Crystal  Space group  Method  Result  experiment
ZrRhGe₂  Pbam  r2SCAN  volume per atom 16.5 Å³/atom  volume 16.56 Å³/atom (diffraction)
In₂O(TeO₃)₂  C2/c  r2SCAN  theoretical minimum direct band gap with spin-orbit coupling 3.24 eV  -
Rb₃K₄O₂I₃  Immm  r2SCAN+rVV10  E_above_hull 26 meV per atom; atomization energy per atom 2.82 eV per atom; volumetric mass density 3.36 g cm⁻³; E_form (SOC) -1.456 eV per atom  -
RhPd₆Au  P4/mmm  r2SCAN  C11 241 GPa; C12 158 GPa; C13 158 GPa; C33 238 GPa; C44 81.6 GPa; C66 81.5 GPa  -
meisserite (Na₅UO₂(HSO₄)(SO₄)₃·H₂O)  -  r2SCAN  r2SCAN Eg w/o SOC 2.20 eV  -
Cs₂As₃  Fmmm  GW (G₀W₀@r2SCAN)  theoretical min. direct gap 1.57 eV; quasiparticle residue at the top of the valence band 0.74; quasiparticle renormalization factor Z at the CBM 0.75; theoretical E_gap with SO coupling 1.55 eV; theoretical minimum direct band gap with spin-orbit coupling 1.57 eV  -
NiPdPtAl  Pmmm  r2SCAN  density of states at the Fermi level 0.55 per eV per atom  -
BaPd2S4  P21/m  r2SCAN  K/μ 2.46; longitudinal sound velocity 3.99 km/s; speed of sound (transverse waves) 2.05 km/s; mean sound speed 2.30 km/s; ΘD 242 K; minimum lattice thermal conductivity κ_min 0.57 W m⁻¹ K⁻¹  -
KVSe₂  R3̄m  r2SCAN  μ_V 1.89 Bohr magnetons; μ_Se -0.05 Bohr magnetons  -
K₂NaCrCl₆  Fm3̄m  r2SCAN + spin-orbit coupling  MAE per unit volume -0.0044 MJ/m³; magnetocrystalline anisotropy energy -0.0069 meV per magnetic atom  -
SrAc₂H₈  Immm  r2SCAN  average Bader volume of Sr 18.7 Å^3; average Bader volume of Ac 23.4 Å^3; average Bader volume of H 10.4 Å^3  -
BaMg₃In₉  C2/m  r2SCAN  average Bader volume of Ba 29.5 Å^3; average Bader volume of Mg 8.3 Å^3; average Bader volume of In 31.8 Å^3  -
K2Ge4O7  P-3m1  r2SCAN  me* (∥ ab) 0.72 m₀; electron effective mass me* along the c direction 1.0 m₀  -
ZrRhPdGa  I4̄m2  r2SCAN  Zr 4d projected DOS at the Fermi level (states/eV per Zr atom) 0.20; Rh 4d projected DOS at the Fermi level (states/eV per Rh atom) 0.11; Pd 4d projected DOS at the Fermi level (states/eV per Pd atom) 0.077; Ga 4s projected DOS at the Fermi level (states/eV per Ga atom) 0.003; Ga 4p projected DOS at the Fermi level (states/eV per Ga atom) 0.15  -
CeHBrCl  P6̄m2  r2SCAN+rVV10  formation energy per atom -1.91 eV per atom  -
Li₂MnNpS₄  P2/m  r2SCAN  total magnetic moment per atom 0.00 μB/atom  -